DFT results

Cs6Ag3Ta2SbTe8Se4 [Fddd], neutral Ag vacancy / r2SCAN+rVV10 / net moment change per monovacancy (ΔM_vac): 0.83 μB
rhombohedral Ba3NF3 [R-3, no. 148] / r2SCAN+rVV10 / modulus of rigidity (G): 17 GPa / E: 46 GPa
hexagonal Mo3Ir3Pt [P6_3/m, no. 176] / r2SCAN+rVV10 / modulus of rigidity (G): 162 GPa / E: 417 GPa
trigonal ZnSnS2Cl2 [P-3m1, no. 164] / r2SCAN+rVV10 / net magnetic moment μ: 0.0 μB per atom
tetragonal Ni4Pt2In2N [P4/mmm, no. 123] / DFT (r2SCAN) / ΔHf: -0.2 eV/atom
triclinic TiGeF6 [P-1, no. 2], (010) face / DFT (r2SCAN) / surface energy γ: 0.1 J m-2
Ta2O5 [P42/mmc] / hybrid DFT (HSE06) / calculated minimum direct band gap: 4.27 eV; vs experiment: Ta2O5 (Amm2): band gap = 4.0 eV (powder, diffuse reflectance)
hexagonal Hf2Se (dihafnium selenide) [P6_3/mmc, no. 194] / DFT (r2SCAN) / volume: 21 A^3/atom